First-principles data

## rhombohedral W₂Zr₂C₃ in #160, boron atom occupying a carbon lattice site (B_C) (site 2 of 3), 1-in-12 replacement
DFT-PBEsol results
density of states within about 0.4 eV of the Fermi level: 0.363 states/eV per atom

## hexagonal CoMn in #187, (112̄0) face, 8.5 Å thick
DFT-PBE results
remark: doubtful
density of states within about 0.2 eV of the Fermi level: 1.952 states/eV per atom

## IrPtSi2 in P21/m, (010) surface, 3.5 Å film
DFT-PBE results
work function: 4.68 eV

## trigonal SnHf₂Ba₃O₉ in #164, neutral hafnium-on-barium antisite defect (Hf_Ba) (site 1 of 2), pure-element reservoirs, 30-atom supercell
DFT-PBE results
remark: doubtful
formation energy: 1.68 eV

## pyrophanite (TiMnO₃), neutral manganese monovacancy (V_Mn), 40-atom supercell
DFT-PBEsol results
mean outward shift of the defect site's first shell of neighbours: 0.154 Å
largest shift of a host atom: 0.192 Å

## full-Heusler AlMn₂V, zinc atom occupying an aluminum lattice site (Zn_Al), 1-in-8 replacement
DFT-PBEsol results
remark: doubtful
lattice constant a: 5.743 Å
mean distance from the doped site to its 8 nearest neighbours: 2.492 Å
change in volume per atom: 0.054 %

## layered hexagonal AlN in #194, (0001) face, 10.5 Å thick
DFT (LDA) results
electron affinity: 2.35 eV
expt.: AlN (P63mc): electron affinity = 1.9 eV

## cubic double perovskite MoCaBa₂O₆, (110) face, 5.9 Å thick
DFT-PBEsol results
mean distance to the nearest neighbour: 2.089 Å
distance between the film's outermost nuclei: 5.112 Å
shortest distance between two atoms: 1.771 Å

## monoclinic GeSiO₄ in #4, neutral oxygen monovacancy (V_O) (site 3 of 4), pure-element reservoirs, 24-atom supercell
DFT-PBEsol results
formation energy: 5.08 eV

## GeSi2N4 in Pm
DFT (LDA) results
theoretical widest gap near the Fermi level: 3.874 eV
theoretical gap between filled and empty levels: 3.874 eV

## Ti2SiGe in P2/m, neutral Si vacancy, under +1.5% of biaxial strain in the (001) plane (on the ordered crystal's own axes), 24-atom cell
DFT-PBEsol results
density of states within about 0.4 eV of the Fermi level: 0.728 states/eV per atom

## Mo2Fe in Fmmm, (001) surface, 6.4 Å film
DFT-PBE results
surface energy: 2.94 J/m2

## CaLa3In4 in I4mm
DFT-PBEsol results
formation energy: -0.54 eV/atom

## monoclinic Ni₂Fe₃ in #12, (110) face, 11.2 Å thick
DFT-PBEsol results
mean distance to the nearest neighbour: 2.387 Å
distance between the film's outermost nuclei: 9.593 Å
shortest distance between two atoms: 2.358 Å

## hexagonal TiSiC₂ in #186, antimony atom occupying a titanium lattice site (Sb_Ti), Sb doping level: 12.5%
DFT-PBEsol results
lattice constant a: 3.215 Å
lattice constant c: 10.52 Å
mean distance from the doped site to its 4 nearest neighbours: 2.085 Å
change in volume per atom: 1.829 %

## trigonal SnSiC₂ in #156, lead atom occupying a tin lattice site (Pb_Sn) (site 2 of 3), 1-in-12 replacement
DFT-r2SCAN results
theoretical widest gap near the Fermi level: 1.208 eV
theoretical gap between filled and empty levels: 1.208 eV

## hexagonal ZnS, chlorine atom occupying a sulfur lattice site (Cl_S), 1-in-18 replacement
MACE-MPA-0 (machine-learned potential) results
substitution energy: -0.01 eV

## orthorhombic TiZrSi₄ in #22, (110) face, 8.5 Å thick
WC results
density of states within about 0.2 eV of the Fermi level: 0.603 states/eV per atom

## NbS₂, 2D form
DFT-PBE results
work function: 6.09 eV

## rutile IrO₂, neutral oxygen interstitial (Oᵢ), 24-atom supercell
LAK results
density of states within about 0.4 eV of the Fermi level: 0.456 states/eV per atom

## WMoPt3Al7 in P312, Ga substituting for Pt (site 2 of 3), 16.7% Ga
DFT-PBE results
density of states within about 0.4 eV of the Fermi level: 0.495 states/eV per atom

## trigonal MoWS₂Se₂ in #156, tellurium atom occupying a selenium lattice site (Te_Se) (site 1 of 4), 1-in-16 replacement
GFN1-xTB (tight binding) results
theoretical widest gap near the Fermi level: 0.958 eV
theoretical gap between filled and empty levels: 0.958 eV
expt.: MoWS2Se2 (alloy, P63/mmc): optical gap = 1.74 eV (nanostructure, UV-Vis absorbance)

## rhombohedral AlSc₂YN₄ in #160
PBEsol0 results
theoretical band gap: 1.78 eV

## rhombohedral GaScN₂ in #166, neutral gallium monovacancy (V_Ga), +1% biaxial strain in the (0001) plane (cubic {111}), 28-atom supercell
HSEsol results
remark: doubtful
net spin moment of the cell: 2.994 μB